Crystal	Space group	System	Theory	Remark	Result	observed
Cr2N	P-31m	-	MS2	-	formation energy per atom -0.36 eV/atom	formation enthalpy = -25.2 kcal/mol (298 K)
Pb4Ga4GeS12	P-421c	-	r2SCAN	-	calculated band gap E_g 2.68 eV	band gap = 2.35 eV (tetragonal, approximate)
VMoO5	P4/n	on the r2SCAN+U+rVV10 structure	PBE0	-	calculated direct gap E_g^dir 3.95 eV	optical gap = 0.9 eV (direct allowed extrapolation, lower of two edges, photoacoustic spectroscopy)
xenotime TbPO4	-	-	HSEsol	-	high-frequency dielectric constant ε_∞ 3.07	-
ferroelectric LiNbO3	R3c	-	r2SCAN	-	bulk modulus B 117 GPa	bulk modulus = 112 GPa
Rb4Ge(P2S6)2	C2/c	on the r2SCAN+rVV10 structure	G0W0 from r²SCAN	-	calculated band gap E_g 4.01 eV	Rb4Ge(P2S6)2 (monoclinic): band gap = 3.0 eV
H-phase Ti2CS	-	-	r²SCAN+D3	-	longitudinal elastic wave velocity 9.10 km/s; transverse sound velocity v_t 5.58 km/s; Debye temperature θ_D 793 K	longitudinal speed of sound = 8180 m/s (polycrystal), transverse speed of sound = 5248 m/s, or 5.248 km/s (polycrystal), Debye temperature = 765 K (hexagonal 211 MAX phase, ceramic, calorimetric, specific heat)
BaMnF4	Cmc21	-	revTPSS	-	Mn spin magnetic moment m_s 4.12 μ_B	ordered moment = 4.8 μB (for Mn, neutron diffraction)
ZnSO4·7H2O	P212121	-	SCAN	-	formation energy per atom -1.19 eV/atom	formation enthalpy = -3077 kJ/mol for ZnSO4(H2O)7 (orthorhombic)
LaB6	Pm-3m	-	vdW-DF-cx	-	unit-cell edge length a 4.147 angstrom	a = 4.156 Å (cubic hexaboride)
cubic LuH2	-	-	r2SCAN	-	formation energy per atom -0.75 eV/atom	formation enthalpy = -208 kJ/mol
Na2MoO4	Fd-3m	-	BEEF-vdW, with its ensemble's spread	-	formation energy per atom -2.13 eV/atom	formation enthalpy = -2.28 eV/atom (298 K)
Cs2Sb	Pnma	-	PBE0	-	unit-cell edge length a 16.490 angstrom; lattice parameter b 6.495 angstrom; lattice parameter c 11.162 angstrom	a = 15.985, b = 6.319, c = 10.995 Å (diffraction, on the paper's own axes)
tetragonal CsPb2Br5	I4/mcm	on the r2SCAN+rVV10 structure	PBE0	-	calculated band gap E_g 4.55 eV	optical gap = 3.54 eV (tetragonal layered, powder, solid-state electronic absorption)
YbPO4	I41/amd	-	r²SCAN+rVV10	-	binding energy per atom relative to free atoms 6.01 eV/atom	-
antifluorite Rb2S	Fm-3m	-	HSEsol	-	calculated direct gap E_g^dir 3.37 eV	-
CuSe3Br	Pmna	-	vdW-DF3-opt2	-	unit-cell edge length a 14.408 angstrom; lattice parameter b 4.457 angstrom; lattice parameter c 7.671 angstrom	a = 14.363, b = 4.488, c = 7.696 Å (diffraction, on the paper's own axes)
wurtzite CdS	P63mc	-	revPBE	-	total (electronic + ionic) dielectric constant 10.3	static permittivity = 9.53 (compressional-mode transducer orientation)
spinel CdCr2Se4	Fd-3m	-	optB86b-vdW	-	calculated direct gap E_g^dir 0.39 eV	band gap = 1.3 eV (300 K)
AlI3	P21/c	-	BLYP	it relaxed far from the starting structure	cell volume per atom 205.3 A^3/atom	volume = 41.17 Å³/atom (diffraction)
Pb2NbO2(SeO3)2Cl	P21	at the r2SCAN geometry	GLLB-SC	-	calculated band gap E_g 4.02 eV	Pb2NbO2(SeO3)2Cl (monoclinic): band gap = 3.67 eV
grossular garnet Ca3Al2Si3O12	-	-	PBE0	-	C33 319 GPa; C44 103 GPa; C66 103 GPa	C44 = 102.9 GPa (grossular garnet, single crystal, 300 K)
hexagonal LiIO3	-	-	r2SCAN	-	total (electronic + ionic) dielectric constant 7.4	static permittivity = 6.6 (for longitudinal-wave transducer element)
Fe3Al2Si3O12	Ia-3d	-	vdW-DF2	-	unit-cell edge length a 11.796 angstrom	a = 11.526 Å (almandine)
LiClO4	Pnma	-	PBEsol	-	calculated band gap E_g 5.94 eV	-
rock-salt HfC	Fm-3m	-	PBE0	-	modulus of elasticity in shear (isotropic) 205 GPa; effective isotropic Young modulus Y 482 GPa; isotropic transverse contraction ratio 0.177; C11 536 GPa; C12 105 GPa; C13 105 GPa	shear modulus = 195 GPa (B1 NaCl, 298 K), Young's modulus = 464 GPa, Poisson's ratio = 0.17 (rock salt), C11 = 500 GPa, C12 = 114 GPa (B1 NaCl, 298 K)
PbFCl-type BaClF	-	-	PBEsol	-	unit-cell edge length a 4.344 angstrom; lattice parameter c 7.165 angstrom	a = 4.38, c = 7.23 Å (E01 type, X-ray diffraction)
CaWO4	I41/a	-	B3LYP	without LO-TO splitting	highest optical phonon frequency at Γ 926 cm-1	highest zone-centre phonon = 911 cm⁻¹ (room-temperature Raman scattering)
orthorhombic BaI2	Pnma	-	optB88-vdW	-	formation energy per atom -1.92 eV/atom	formation enthalpy = -605.5 kJ/mol (298.15 K, solution calorimetry)
AlN	F-43m	-	B3LYP	-	calculated direct gap E_g^dir 6.07 eV	AlN (F-43m): smallest direct gap = 5.93 eV (film, spectroscopic ellipsometry)
MnBr2	P-3m1	-	r²SCAN0	-	calculated direct gap E_g^dir 6.05 eV	MnBr2 (P-3m1): band gap = 5.1 eV (film, 2 layers, 1.7 K, scanning tunnelling spectroscopy)
Fe2B2O5	P-1	-	PBE0	-	calculated band gap E_g 4.28 eV	band gap = 3.6 eV (absorption edge from diffuse reflectance)